DFT results

PBEsol gives Pb4ZnCuO6 (space group C2/m) (on the lattice of Ba4ZnCuO6) (remark: without LO-TO splitting) a maximum zone-center phonon frequency (no LO-TO splitting) of 626 cm⁻¹.
PET-OMat-S+D3(BJ) (machine-learned potential) predicts that orthorhombic Sb₂Se₃ (space group Pnma) (-1% biaxial strain in the (100) plane) (remark: without LO-TO splitting) has a maximum zone-center phonon frequency (no LO-TO splitting) of 214 cm⁻¹. Experiment gives unstrained Sb2Se3 (orthorhombic Pbnm, Pnma) a highest zone-centre phonon of 213.3 cm⁻¹ (single crystal, Raman spectroscopy).
r²SCAN gives LaHf2Zn3In6 (space group C2/m) an average DOS within approximately ±0.4 eV of the Fermi level of 0.330 states/eV per atom.
PBEsol predicts that Cu₃TiS₄ (space group I4̄2m) has a bulk modulus B0 of 92 GPa.